Computed values

compound; space group; theory; result; experimental value
LaScTa₂O₈; #8; DFT (r2SCAN); average volume per atom 13.4 Å³ per atom; -
NbCo₅O₈; #166; PBE+U; "length of lattice vector a 6.040 Å; unit cell dimension c 14.88 Å"; -
MgGeN₂ (magnesium germanium nitride); #156; HSE03; calculated Eg (direct) 1.234 eV; MgGeN2 (Pna21): band gap 4.28 eV (film, optical transmittance)
GeSi5N8; Pm; DFT (PBE); calculated Eg (direct) 4.076 eV; -